DFT results

## orthorhombic AuCuGa₄ in Pmn2₁
PBEsol results
formation energy: -0.1 eV/atom

## cubic NiTi₂ in Fm3̄m
PBEsol results
formation energy: 0.1 eV/atom
experiment: NiTi2 (Fd-3m): formation enthalpy -75.8 kJ/mol, or -0.262 eV per atom (give or take 0.018, by solution calorimetry)

## monoclinic Sc₂AlN₃ in C2/m
SevenNet-0 (machine-learned potential) results
formation energy: -1.6 eV/atom

## orthorhombic PdSeS in Pca2₁
PBEsol results
remark: doubtful: it includes the strain energy of another functional's geometry
formation energy: -0.3 eV/atom

## monoclinic InNbO₄ (indium niobate) in P2/c
PBEsol results
formation energy: -2.3 eV/atom

## orthorhombic TiTaSiGe in Pmm2
LDA results
remark: doubtful: it includes the strain energy of another functional's geometry
formation energy: -0.4 eV/atom

## LiGaTaP3 in Ama2
PBE results
remark: doubtful: it includes the strain energy of another functional's geometry
formation energy: -0.3 eV/atom

## Pb6SeS2Te3 in P31m
r2SCAN results
formation energy: -0.4 eV/atom

## CoFe2O4 in F-43m
rSCAN results
remark: doubtful: it includes the strain energy of another functional's geometry
formation energy: -1.4 eV/atom
experiment: CoFe2O4 (Fd-3m): formation enthalpy -1089 kJ/mol (298 K, Kubaschewski's thermochemical tables)

## monoclinic WO₃ (tungsten(VI) oxide) in P2₁/c
revPBE results
remark: doubtful: it includes the strain energy of another functional's geometry
formation energy: -2.0 eV/atom
experiment: WO3 (monoclinic, P21/c): formation enthalpy -842.7 kJ/mol (298 K)

## trigonal MgCdSe₂ in P3m1, P3m1 configuration, 38% heteroatomic pairs
PBE results
formation energy: -0.9 eV/atom

## monoclinic Li₂TaNbO₆ in C2/m
PBEsol results
formation energy: -2.7 eV/atom

## monoclinic LaSbO₃ in P2₁/m
RPBE results
remark: doubtful: it includes the strain energy of another functional's geometry
formation energy: -2.1 eV/atom

## orthorhombic Al₃PAsSb in Imm2
PET-MAD-S 1.6+D3(BJ) (machine-learned potential) results
formation energy: -0.5 eV/atom

## monoclinic NiPdGe₂Co₄O₈ in C2/m
PBE results
formation energy: -0.9 eV/atom

## rhombohedral ZnGeN₂ (zinc germanium nitride) in R3m
PET-MAD-S 1.6 (machine-learned potential) results
formation energy: -0.2 eV/atom

## orthorhombic Ca₂MgCr₂O₇ in Cmc2₁
PBE+U results
formation energy: -2.6 eV/atom

## BaSrHf2S6 in P-6m2
PBEsol results
formation energy: -1.8 eV/atom

## orthorhombic HoFe₅Al₇ in Imm2
PBE results
formation energy: -0.4 eV/atom

## rhombohedral Au₂In₃Sn in R3m
PBE+D3(BJ) results
remark: doubtful: it includes the strain energy of another functional's geometry
formation energy: -0.2 eV/atom

## MnCo in P4/mmm
PBE results
remark: doubtful: it includes the strain energy of another functional's geometry
formation energy: 0.0 eV/atom

## CdZnO2 in P3m1
PBE results
formation energy: -1.2 eV/atom

## tetragonal Ca₂Ni₆P₅ in I4/mmm
PBE results
formation energy: -0.8 eV/atom

## monoclinic AuAg₇InSn in Pm
r2SCAN results
formation energy: 0.1 eV/atom

## tetragonal SrPbTi₂O₆ in P4/mmm
PW91 results
formation energy: -2.9 eV/atom

## hexagonal La₅In₃ in P6₃/mcm
PBE results
remark: doubtful: it relaxed to a cell whose proportions differ from the given one's by over 8%
formation energy: -0.4 eV/atom

## orthorhombic PdCo₇ in Fmmm
PET-OMat-S (machine-learned potential) results
formation energy: 0.0 eV/atom

## Nb3Mo3PtAl in Pmm2
PBE results
remark: doubtful: it includes the strain energy of another functional's geometry
formation energy: -0.2 eV/atom

## rhombohedral Li₂TiTeO₆ in R3
r2SCAN results
formation energy: -2.3 eV/atom

## trigonal Ga₃B₃N₄Sb₂ in P3m1
rev-vdW-DF2 results
formation energy: 0.4 eV/atom

## hexagonal BeIn₂SiC₂ in P6̄m2
rev-vdW-DF2 results
formation energy: 0.4 eV/atom

## HfZrN2 in P4/mmm
revPBE results
remark: doubtful: it includes the strain energy of another functional's geometry
formation energy: -1.6 eV/atom